Calculations on InBP$_{2}$ [P$\bar{4}$m2, #115] with PBE yield a length of lattice vector a of 3.593 Å, a unit-cell edge length c of 5.599 Å, a crystal density of 4.309 g/cm^3 and a mean NN distance of 2.188 Å.
With PBEsol, we obtain for HfPbO$_{2}$S [P4/mmm, #123] (at 3 GPa) a lowest zone-centre optic mode frequency (negative when imaginary) of -101.8 cm^-1.
Calculations on Al$_{4}$GaP$_{3}$As$_{2}$ [Imm2, #44] (+1% biaxial strain in the (001) plane) with PBE yield a length of lattice vector a of 3.997 Å, a cell parameter along the b axis of 19.98 Å, a unit-cell edge length c of 5.542 Å, a crystal density of 3.155 g/cm^3, a mean NN distance of 2.411 Å and a shortest center-to-vertex distance in the P coordination polyhedron of 2.394 Å.
In the lab, Al0.5In0.5N (alloy, wurtzite, P63mc) shows an optical gap of 2.56 eV (film, sputtered on sapphire, degenerate n-type 10^20-10^21 cm-3, Burstein-Moss shifted). Calculations on InAlN2 [P3m1] (+2% biaxial strain in the (10-10) plane, other dimensions held) with PBEsol yield a calculated min. direct gap of 0.703 eV.
With r2SCAN, we obtain for In$_{6}$P$_{2}$As$_{3}$Sb [P3m1, #156] (+2% biaxial strain in the (0001) plane) a DOS near E$_{F}$ (about ±0.4 eV) of 0.431 states/eV per atom, a strain energy per atom of 5.738 meV per atom and a mean biaxial stress (tension positive) of 1.867 GPa.
Calculations on Hf4NbN5 [I4/mmm] with RPBE yield a DOS near E$_{F}$ (about ±0.2 eV) of 0.331 states/eV per atom.
Measurements on AlN (F-43m) find a smallest direct gap of 5.93 eV (film, spectroscopic ellipsometry). Calculations on AlN [F-43m] (-0.8% biaxial strain in the (001) plane) with HSE06 yield a calculated min. direct gap of 5.543 eV.
Measurements on NiSi (Pnma) at ambient pressure find a volume of 12.15 Å³/atom (diffraction). With r2SCAN, we obtain for MnP-type NiSi [Pnma, #62] (at 4 GPa) a V/N of 11.6 Å³ per atom.
With PBE, we obtain for SnPbSTe [Pmm2, #25] (-1% biaxial strain in the (001) plane) a V/N of 31.9 Å³ per atom.
With SevenNet-0 (machine-learned potential), we obtain for GaInSc$_{2}$O$_{6}$ [P$\bar{6}$m2, #187] a formation energy from the elements of -2.58 eV per atom.
Calculations on Zr$_{3}$TeSe$_{3}$S$_{2}$ [R3, #146] with PET-OMAD-S (machine-learned potential) (remark: without LO-TO splitting) yield a top zone-centre optical mode of 300 cm^-1.
With PBE, we obtain for MoC [P6$_{3}$mc, #186] a V/N of 11.8 Å³ per atom.
With LDA, we obtain for Sn$_{2}$CO$_{6}$ [C222, #21] (remark: doubtful) a harmonic average of the effective mass of holes over crystal directions of 5.075 mₑ.
With PET-OMAD-S (machine-learned potential), we obtain for Li2SrTa2S7 [I4/mmm] (remark: without LO-TO splitting) a top zone-centre optical mode of 411 cm^-1.
Experimentally, FeSrO2 (P4/mmm) has a volume of 13.84 Å³/atom (diffraction). With PBE, we obtain for FeSrO$_{2}$ [P4/mmm, #123] (no spin) a V/N of 13.0 Å³ per atom.
Calculations on PbSbS$_{2}$Br [C2/m, #12] (+2% uniaxial strain along [100], other dimensions held) with PBEsol yield a lowest zone-centre optic mode frequency (negative when imaginary) of 18.32 cm^-1, an average high-frequency dielectric constant of 10.24 and a direction-averaged n(0) of 3.200.
With r2SCAN, we obtain for BaSrZr2O6 [Amm2] (remark: doubtful: it includes the strain energy of another functional's geometry) a formation energy from the elements of -3.62 eV per atom.
Experiment gives unstrained MnBr2 (trigonal, P-3m1) an ordered moment of 5 μB (for Mn, 1.35 K). Calculations on MnBr$_{2}$ [C2/m, #12] (+1.5% shear strain between [010] and [001]) with PBE yield a maximum atom-resolved spin moment of 4.287 μB.
Experimentally, unstrained ZnS (phase not stated) has a hole mass of 0.58 m_e. With LDA, we obtain for 4H-ZnS (+0.5% biaxial strain in the (0001) plane) a harmonic average of the effective mass of holes over crystal directions of 0.386 mₑ, a strain energy per atom of 0.391 meV per atom and a mean biaxial stress (tension positive) of 0.848 GPa.
With PBE, we obtain for Zn$_{2}$CdSSe$_{2}$ [Cm, #8] (-1% uniaxial strain along [100]) a length of lattice vector a of 13.43 Å, a cell parameter along the b axis of 4.070 Å, a unit-cell edge length c of 5.813 Å, a crystal density of 4.989 g/cm^3, a mean NN distance of 2.435 Å and a shortest center-to-vertex distance in the Cd coordination polyhedron of 2.562 Å.
With r2SCAN, we obtain for Ti5SiN8 [F-43m] (+1% biaxial strain in the (001) plane) a crystal density of 4.278 g/cm^3, a mean NN distance of 1.912 Å, a shortest center-to-vertex distance in the Ti coordination polyhedron of 1.931 Å, a longest Ti–neighbour distance in the first coordination sphere of 2.113 Å and a perpendicular strain ε$_{⊥}$ along the (001) normal of -0.913 %.
With LDA, we obtain for AlCuO$_{2}$ [P4mm, #99] a DOS near E$_{F}$ (about ±0.2 eV) of 0.265 states/eV per atom and a ⟨v$_{F}$⟩ of 1.761 10⁵ m/s.
Calculations on VTaN$_{2}$ [P4/mmm, #123] (at 2.5 GPa) with PET-OMAD-S (machine-learned potential) yield a V/N of 9.5 Å³ per atom.
Calculations on MgCuSe$_{2}$ [R3m, #160] (-1% uniaxial strain along [0001]) with PBEsol yield a strain averaged over the two transverse directions of 0.366 %.